DFT results

HSEsol run on platinum disulphide (space group P-3m1, #164), two-dimensional structure, 5L finished: calculated VBM–CBM gap = 0.7 eV [measured: PtS2 (P-3m1): optical gap = 1.6 eV (nanostructure, 1 layer)]